Within PBEsol+D3(BJ), the (11-20) surface of Al2GaP2As (P3m1) (5.9 Å film) is found to have an ionization potential (IP) of 5.38 eV.
As measured, AlN (P63mc) has an ionisation energy of 9.5 eV (air-exposed epitaxial film, unchanged after sputter and anneal, synchrotron ARUPS). Within RPBE, the (10-10) surface of wurtzite AlN (P63mc) (16.2 Å film) is found to have an ionization potential (IP) of 5.51 eV.
Within DFT (LDA), a sheet of Janus SnSSe (P3m1) (1 layer) (remark: doubtful) is found to have an ionization potential (IP) of 6.16 eV.
Within DFT-PBE, ordered In0.5Ga0.5As0.5Sb0.5(11-20) surface (R3m) (6.6 Å film) is found to have an ionization potential (IP) of 4.77 eV.
Within rVV10, a (010) slab of PbSnS2 (lead tin sulfide) (Amm2) (6.1 Å film) is found to have an ionization potential (IP) of 5.00 eV.
Within DFT-PBEsol, a S-for-Cl substitution (S_Cl) (next to 2 Ti) in a sheet of ZnTiO2Cl2 (1 in 8) (remark: doubtful) is found to have an ionization potential (IP) of 7.48 eV.
Neutral S on the Se site (S_Se) in a sheet of WSSe (36-atom cell) was studied in DFT-PBEsol (remark: doubtful), where its ionization potential (IP) equals 5.82 eV.
alpha-quartz GeO2(0001) surface (P3121) (7.7 Å film) was studied in DFT-r2SCAN, where its ionization potential (IP) equals 8.65 eV.
Within HSE06@PBE, a (100) slab of Bi2Se3 (bismuth selenide) (Pnma) (17.5 Å film) is found to have an ionization potential (IP) of 5.60 eV.
Within DFT (LDA), the (0001) surface of alpha-Ga2O3 (R-3c) (4.5 Å film) is found to have an ionization potential (IP) of 6.41 eV.
Within DFT-PBEsol, the (100) surface of Sc2InAl2N5 (C2/m) (13.2 Å film) is found to have an ionization potential (IP) of 4.00 eV.
Within DFT (LDA), Pb3SeTe2(10-10) surface (P-3m1) (11.6 Å film) is found to have an ionization potential (IP) of 4.74 eV.
chalcopyrite MgSiN2(110) surface (9.8 Å film) was studied in DFT-PBE, where its ionization potential (IP) equals 5.41 eV.
Experiment gives the (110) surface of GaSb (F-43m) an ionisation energy of 4.79 eV (single crystal, (110) face, 1x1 surface). zinc-blende GaSb(110) surface (F-43m) (12.8 Å film) was studied in DFT (LDA), where its ionization potential (IP) equals 4.65 eV.
Within DFT (LDA), a (001) slab of CdCl2 (cadmium chloride) (Pnnm) (9.7 Å film) is found to have an ionization potential (IP) of 7.55 eV.
Within DFT-r2SCAN, Pb4SnS3Te2(010) surface (I4mm) (6.2 Å film) is found to have an ionization potential (IP) of 3.86 eV.
As measured, WS2 (R3m) has an ionisation energy of 5.74 eV (film, 1 layer). Within HSE06@PBE, a sheet of 2H-WS2 (P63/mmc) (1 layer) is found to have an ionization potential (IP) of 5.88 eV.
A slab cut parallel to the (001) plane of CsI (cesium iodide) (about 8 Å thick, with Rb for the outermost Cs) was studied in DFT (LDA), where its ionization potential (IP) equals 5.77 eV.
Within rev-vdW-DF2, a sheet of GeSb2Te4 (R3m) (1 layer) (remark: doubtful) is found to have an ionization potential (IP) of 5.31 eV.
As measured, NaCl (Fm-3m) has an ionisation energy of 8.54 eV (photoelectric threshold). Within WC, rock-salt NaCl(110) surface (11.9 Å film) is found to have an ionization potential (IP) of 6.26 eV.
Experiment gives the (110) surface of InP (F-43m) an ionisation energy of 5.77 eV (single crystal, (110) face, 1x1 surface). Within HSE06@PBE, the (110) surface of zinc-blende InP (F-43m) (6.3 Å film) is found to have an ionization potential (IP) of 5.62 eV.
diamond-cubic Ge(111) surface (Fd-3m) (16.3 Å film, hydrogen-capped) was studied in PBE+D3, where its ionization potential (IP) equals 4.35 eV.
A Sb-for-Se substitution (Sb_Se) in a sheet of GePtS2Se2 (1 in 12) was studied in DFT-HSE06 (remark: doubtful), where its ionization potential (IP) equals 6.16 eV.
Within DFT (LDA), the (100) surface of YSc2InN4 (I-4m2) (11.5 Å film) is found to have an ionization potential (IP) of 3.84 eV.
As measured, the (110) surface of GaP (F-43m) has an ionisation energy of 5.98 eV (single crystal, (110) face, 1x1 surface). zinc-blende GaP(110) surface (F-43m) (9.6 Å film) was studied in MS2, where its ionization potential (IP) equals 5.59 eV.
A (100) slab of bridgmanite (MgSiO3) (Pnma) (4.9 Å film) was studied in DFT-PBE, where its ionization potential (IP) equals 5.98 eV.
Within PBE0@PBE, a sheet of AsSbSTe2 (R3m) (2 layers) is found to have an ionization potential (IP) of 5.13 eV.
An ultrathin sheet of BiSbSTe2 (C2/m) (1 layer) was studied in PBE0@PBE, where its ionization potential (IP) equals 5.64 eV.
ordered Sn0.5Ge0.5O2(001) surface (I41/a) (5.5 Å film) was studied in HSE06@PBE, where its ionization potential (IP) equals 9.14 eV.
A slab cut parallel to the (001) plane of OsSe2 (osmium selenide) (about 9 Å thick, with Te for the outermost Se) was studied in DFT-PBEsol, where its ionization potential (IP) equals 4.61 eV.
The (010) surface of TiGeO4 (Cmmm) (9.6 Å film) was studied in DFT-r2SCAN, where its ionization potential (IP) equals 7.77 eV.
An ultrathin sheet of Hf2ZrS3Se3 (Cm) (2 layers) was studied in DFT (LDA), where its ionization potential (IP) equals 5.94 eV.